We ran MS-B86bl on the manganese arsenide Mn2As [#129] and found that its mean atomic volume is 13.5 Å3/atom. When it is measured, the volume is 14.86 Å³/atom (diffraction). When Ti2W2GeSi [P4mm] is calculated with r2SCAN, the ρλ along the c-axis is 19.88 10⁻¹⁶ Ω m². We ran PBEsol on L12 Ni3Mn [#221] ([001] axis strained uniaxially by -1%) and found that its lowest optical phonon frequency at Γ (imaginary shown as negative) is 219.8 1/cm. We ran PBEsol on intermetallic YNi [#11] and found that its density of states N(E) averaged over approximately EF ± 0.4 eV is 0.748 states/eV per atom and its highest Γ-point phonon frequency of the simulation cell is 188.9 1/cm. When L12 Ni3Au is calculated with MS-PBEl, the density of states N(E) averaged over approximately EF ± 0.2 eV is 1.338 states/eV per atom, the average Fermi velocity is 2.599 10⁵ m/s, the electron spin polarization in an energy window around EF is -76.81 % and the maximum spin magnetic moment on a single atom is 0.707 μ_B. We ran PBEsol on intermetallic Ag2Au [#139] (remark: without LO-TO splitting) and found that its maximum zone-center phonon frequency (no LO-TO splitting) is 162 1/cm. We ran PBEsol on baddeleyite-type TiO2 [P21/c] (+1.5% shear strain between [100] and [010]) and found that its total energy per atom referenced to zero strain is 0.883 meV/atom and its shearing stress is 1.975 GPa. When the tin germanide SnGe7 [#115] is calculated with HSE12, the calculated smallest direct gap is 0.539 eV. Measurements on SnGe7 (alloy, Fd-3m) find a band gap of 0.49 eV (film, 4 K, photoluminescence peak). We ran PBEsol on Zn3Se2Te [#44] (+1.5% biaxial strain parallel to (001)) and found that its calculated bandgap is 1.00 eV. We ran SevenNet-0 (machine-learned potential) on the molybdenum arsenide MoAs [#187] and found that its mean atomic volume is 16.4 Å3/atom. When Zr4GeC2P [P-6m2] is calculated with HISS, the density of states N(E) averaged over approximately EF ± 0.2 eV is 0.261 states/eV per atom. We ran PBEsol on LiCsSO4 [#216] (remark: doubtful: two programs disagree under PBEsol) and found that its lowest optical phonon frequency at Γ (imaginary shown as negative) is 27.98 1/cm. When cubic spinel V2MgO4 (under biaxial strain of +3% in the (001) plane, other dimensions fixed) is calculated with PBEsol (remark: not the ground state), the lowest optical phonon frequency at Γ (imaginary shown as negative) is -69.30 1/cm. When Si-III ([001] axis strained uniaxially by +1.5%) is calculated with r2SCAN, the density ρ is 2.518 g cm⁻³, the mean distance to the closest neighbouring atom is 2.318 Å, the d_min(Si–first shell) is 2.318 Å, the first-shell Si bond distance (max.) is 2.411 Å and the average transverse strain is -0.237 %. Experiment gives Si (Si-III (gamma), cubic, Ia-3) a density of 2.559 g/cm³ (metastable, after pressure release). When MgLa2Al7 [P-4m2] is calculated with PET-OMat-S (machine-learned potential), the formation enthalpy is -0.35 eV atom⁻¹. We ran PBEsol on intermetallic RuPt2NiAl4 [#65] and found that its bulk modulus B is 200 GPa. When Zn4SeS3F4 [#1] is calculated with PBEsol, the formation enthalpy is -1.29 eV atom⁻¹. We ran rVV10 on the tin bismuth telluride Sn2Bi2Te5 [#164] (remark: without LO-TO splitting) and found that its maximum zone-center phonon frequency (no LO-TO splitting) is 131 1/cm. We ran r2SCAN+D3(BJ) on HfZrTiSe6 [P312] and found that its formation enthalpy is -1.46 eV atom⁻¹. When ReTaS2Se2 [#156] is calculated with optB88-vdW, the density of states N(E) averaged over approximately EF ± 0.2 eV is 0.768 states/eV per atom, the arithmetic mean of the Voigt and Reuss shear moduli is 21.81 GPa, the Young's modulus (Voigt–Reuss–Hill average) is 57.25 GPa, the elastic tensor component C11 is 139.6 GPa, the elastic tensor component C12 is 82.27 GPa and the elastic tensor component C13 is 6.94 GPa. We ran rVV10 on Te2O2I7Br [P1] and found that its formation enthalpy is -0.56 eV atom⁻¹. We ran MACE-MPA-0 (machine-learned potential) on CaAg4P2 [Cmmm] (at 2.5 GPa) (remark: without LO-TO splitting) and found that its maximum zone-center phonon frequency (no LO-TO splitting) is 385 1/cm. We ran HSE06 on Cs2KRbTe2 [P-4m2] and found that its calculated bandgap is 2.56 eV. When SrZn2 [P6/mmm] is calculated with LDA, the formation enthalpy is -0.22 eV atom⁻¹. We ran LDA on AlInSi2O7 [C2] (remark: doubtful: it includes the strain energy of another functional's geometry) and found that its energy relative to the composition-weighted average of In2Si2O7 and Al2Si2O7 in their C2/m forms is -6.133 meV/atom. When intermetallic PdMn7 [#225] is calculated with MVS (remark: doubtful), the density of states N(E) averaged over approximately EF ± 0.2 eV is 0.775 states/eV per atom, the electron spin polarization in an energy window around EF is -10.75 % and the maximum spin magnetic moment on a single atom is 3.259 μ_B. We ran LDA on the potassium zirconium fluoride K2ZrF6 [#162] and found that its ε∞ (isotropic average) is 2.054, its isotropically averaged refractive index n(λ → ∞) is 1.433 and its refractive index difference ne − no is -0.002. In experiments on K2ZrF6 (monoclinic, C2/c), the refractive index is 1.465 (at 589 nm, single value listed for a biaxial crystal). When Pt2Al3 [P-3m1] is calculated with PET-MAD-S 1.6 (machine-learned potential), the formation enthalpy is -1.07 eV atom⁻¹. In experiments on it, the formation enthalpy is -475 kJ/mol, or -0.9846 eV/atom (quoted from the de Boer and Pretorius compilations). We ran M06-SX on Pt2ZrS2Se4 [#156] and found that its calculated bandgap is 0.33 eV. We ran r2SCAN on intermetallic FePtCu2 [#99] (in the unit cell of FeNiCu2) and found that its lowest optical phonon frequency at Γ (imaginary shown as negative) is 115.5 1/cm. We ran r2SCAN-L on the gallium oxide Ga2O3 [#60] and found that its mean atomic volume is 9.5 Å3/atom. Experimentally, Ga2O3 (C2/m) has a volume of 10.44 Å³/atom (273 K, diffraction). When LaCo2Ag [P4/mmm] is calculated with PBEsol (remark: without LO-TO splitting), the maximum zone-center phonon frequency (no LO-TO splitting) is 195 1/cm.